Computed values

ZrTaC2 (11-20) surface (R-3m), 6.4 Å film by GGA-PBEsol -> surface energy 3.58 J/m²
wurtzite zinc telluride (10-10) surface, 3.8 Å film by PBE0@PBE -> calculated smallest direct gap 3.664 eV [measured: ZnTe (P63mc): band gap = 2.3 eV (nanostructure, micro-photoluminescence of single nanowires at room temperature)]
CoIr2 (0001) surface (P-3m1), 6.4 Å film by WC -> density of states within about 0.2 eV of the Fermi level 1.647 states/eV per atom, spin polarisation near the Fermi level 20.41 %, largest spin moment on one atom 1.740 μB
Ba2CaHf2ZrO9 (Amm2) by GGA-PBE -> density 6.852 g/cm³, mean distance to the nearest neighbour 2.203 Å, lattice constant a 4.174 Å, lattice constant b 5.911 Å, lattice constant c 17.82 Å, mean distance from Hf to its 6 nearest neighbours 2.092 Å